DFT results

Task: estimate the HSE12 result for a two-dimensional crystal of HgTeSe2.
Answer: valence band maximum below the vacuum level 6.07 eV

Task: estimate the DFT (PBEsol) result for Hf4RhCu [P4/mmm].
Answer: near-Fermi-level density of states (DOS, window half-width ≈ 0.2 eV) 0.587 states/eV per atom, G_Hill 61.85 GPa, E_VRH 162.2 GPa, C11 221.8 GPa, C12 104.3 GPa and C13 112.5 GPa

Task: estimate the DFT (r2SCAN) result for a Mo_Si center in cubic SiC2N4 [Pn-3m, No. 224] (1 in 8).
Answer: substitution energy E_sub 3.31 eV

Q: What does r²SCAN+rVV10 give for the (110) facet of tetragonal RuNi4Al5 [P4/mmm, No. 123] (8.3 Å film)?
A: The near-Fermi-level density of states (DOS, window half-width ≈ 0.2 eV) is 0.544 states/eV per atom.

Task: estimate the rev-vdW-DF2 result for a neutral H interstitial in PdPtSb2 [P-3m1] (36-atom cell).
Answer: near-Fermi-level density of states (DOS, window half-width ≈ 0.4 eV) 0.491 states/eV per atom

Task: estimate the TASK result for HfTiSi2O8 [Immm].
Answer: calculated minimum direct band gap 2.442 eV

Q: What does hybrid DFT (HSE06) give for Bi substituting for Zn in wurtzite ZnTe [P63mc] (1 in 18)?
A: The calculated largest spacing between adjacent energy levels near the Fermi level is 1.476 eV, the calculated electronic gap between occupied and empty levels is 0.000 eV, the total spin magnetic moment of the cell is 1 Bohr magnetons and the maximum local spin moment is 0.304 Bohr magnetons.
Measurements on ZnTe (P63mc) find a band gap of 2.3 eV (nanostructure, micro-photoluminescence of single nanowires at room temperature).

Task: estimate the optB86b-vdW result for a Bi_Hf center in monoclinic HfTaSe2Te2 [P2/m, No. 10] (1 in 4).
Answer: near-Fermi-level density of states (DOS, window half-width ≈ 0.4 eV) 0.423 states/eV per atom

Task: estimate the DFT (r2SCAN) result for rhombohedral LaY3HfZr3O14 [R-3m, No. 166].
Answer: average electron effective mass 0.78 mₑ

Task: estimate the DFT (PBEsol) result for monoclinic Mg6RhPt [C2/m, No. 12].
Answer: unit-cell parameter a 6.239 Å, b-axis lattice constant 6.239 Å and cell parameter along the c axis 8.240 Å

Q: What does hybrid DFT (HSE06) give for the (001) facet of orthorhombic FeNi2 [Cmcm, No. 63] (7.0 Å film) (remark: doubtful: the cells may be in different spin or electronic states, so their differences needn't come from the stated change)?
A: The near-Fermi-level density of states (DOS, window half-width ≈ 0.2 eV) is 0.257 states/eV per atom, the spin polarisation of the electronic states near the Fermi level is -6.40 % and the maximum local spin moment is 3.374 Bohr magnetons.

Q: What does SOGGA give for the (10-10) surface of Mg3Y3Rh2Zn [P-62m] (6.4 Å film) (remark: doubtful: it includes the strain energy of another functional's geometry)?
A: The surface energy γ is 1.35 J m-2.

Q: What does hybrid DFT (HSE06) give for a Lu_Pt center (next to 10 Pt and 2 Ti) in tetragonal TiPt8 [I4/mmm, No. 139] (1 in 24) (remark: doubtful)?
A: The substitution energy E_sub is -2.85 eV.

Task: estimate the r²SCAN+rVV10 result for an Au_Ta center in cubic TaCr2 [Fd-3m, No. 227] (1 in 8).
Answer: near-Fermi-level density of states (DOS, window half-width ≈ 0.4 eV) 0.831 states/eV per atom

Task: estimate the DFT (r2SCAN) result for a Cr_V center in hexagonal TaVGe [P-62m, No. 189] (1 in 9).
Answer: unit-cell parameter a 6.767 Å, cell parameter along the c axis 3.477 Å, ⟨d⟩ from the doped site to its 12 NNs 2.809 Å and relative change in mean atomic volume -0.199 %

Task: estimate the hybrid DFT (HSE06) result for a sheet of MnSeTe [P3m1] (1 layer).
Answer: near-Fermi-level density of states (DOS, window half-width ≈ 0.2 eV) 0.303 states/eV per atom, spin polarisation of the electronic states near the Fermi level 68.63 % and maximum local spin moment 3.870 Bohr magnetons